TiPtS2Se2 (P-3m1), -1.5% biaxial strain in the (11-20) plane | r2SCAN+rVV10 | strain normal to the (11-20) plane: 0.636 %
FeAu₃F₇ (Cmmm) | DFT-PBEsol (remark: doubtful: two programs disagree under PBEsol) | extinction coefficient at 193 nm: 0.770
Ba₂AgGa₂O₆ (C2/m) | SevenNet-l3i5 (machine-learned potential) | formation energy: -1.9 eV/atom
CrN (I4/mmm), -2% uniaxial strain along [100] | MACE-MPA-0 (machine-learned potential) | volume: 9 Å³/atom [experiment: unstrained CrN (Fm-3m): volume = 8.92 Å³/atom (diffraction)]
Sn2Re2Se5Te3 (P3m1) | GAM | density of states within about 0.4 eV of the Fermi level: 0.590 states/eV per atom
Ag₃Zn₈ (C2/m) | PET-OMat-S (machine-learned potential) | volume: 16 Å³/atom
ordered GeS₀.₈Se₀.₂ (I4/m) | DFT-PBEsol | bulk modulus: 70 GPa
SiIBr2 (C2/m) | MACE-MPA-0+D3(BJ) (machine-learned potential) (remark: without LO-TO splitting) | highest zone-center phonon: 544 cm-1
YSc2Pd3 (P4/mmm) | DFT-PBEsol | volume: 18 Å³/atom
C₃H₅NTe₂ (P-1), at 1 GPa | evGW@r2SCAN | computed smallest direct gap: 4.123 eV
CoPt₄Fe₃ (I4/mmm) | PBEsol+SOC (remark: not the ground state; doubtful: the run may have ended in a false, metastable or unconverged electronic or spin state) | magnetic moment: 1.1 μB/atom
Cs₂AuRhF₆ (Fm-3m) | DFT-HSE06 | volume: 18 Å³/atom